rock-salt GaAs (space group Fm-3m) by LDA -> average volume per atom 18.6 Å³ per atom; vs experiment: GaAs (F-43m): volume 22.59 Å³/atom (diffraction)
ZnSiO3 (space group C2/m), -2.4% biaxial strain in the (010) plane, other dimensions held by rigid-ion Morse (force field) (remark: doubtful: it relaxed to a cell whose proportions differ from the given one's by over 8%) -> ΔE vs. the undeformed cell 10.94 meV per atom, average in-plane normal stress (+ tensile, − compressive) -6.857 GPa
BaTi2SnO6 (space group Fm-3m) by PBEsol -> calculated lowest direct band-gap energy E$_{dir}$ 1.572 eV
trigonal titanium dioxide (TiO$_2$) (space group P3$_1$21) by MACE-MPA-0 (machine-learned potential) -> average volume per atom 19.7 Å³ per atom; vs experiment: TiO2 (P42/mnm): volume 10.40 Å³/atom (diffraction)
Ga5P4As (space group R3m), +3% shear strain between [0001] and [1-100] by PBE -> mean NN distance 2.390 Å, min. P–1NN distance 2.380 Å, d$_{max}$ from P to its first coordination shell 2.409 Å
tetragonal Zr$_2$HfO$_6$ (space group I4/mmm), at 3 GPa by r²SCAN -> average volume per atom 10.8 Å³ per atom
TaMoSTe3 (space group P3m1), -3.6% uniaxial strain along [1-100], other dimensions held by rev-vdW-DF2 -> mean NN distance 2.633 Å, min. S–1NN distance 2.447 Å, d$_{max}$ from S to its first coordination shell 2.479 Å
Co2InSb (space group P21), +1.5% uniaxial strain along [001], other dimensions held by r²SCAN -> mean NN distance 2.529 Å, min. Co–1NN distance 2.499 Å, d$_{max}$ from Co to its first coordination shell 3.314 Å
monoclinic Cu$_2$H$_2$OS (space group Pm), +1.6% biaxial strain in the (001) plane, other dimensions held by PBE -> mean NN distance 1.493 Å, min. Cu–1NN distance 2.014 Å, d$_{max}$ from Cu to its first coordination shell 2.355 Å
TlGaTi2S6 (space group Pmm2), +0.8% biaxial strain in the (001) plane by LDA -> ΔE vs. the undeformed cell 0.867 meV per atom, average in-plane normal stress (+ tensile, − compressive) 0.822 GPa
orthorhombic GaScN$_2$ (space group Pmc2$_1$), on the lattice of GaAlN2 by SCAN -> calculated band gap E$_g$ 3.52 eV
orthorhombic Pb$_3$CdSn$_2$S$_6$ (space group Cmmm) by r²SCAN -> d$_{max}$ from Pb to its first coordination shell 3.216 Å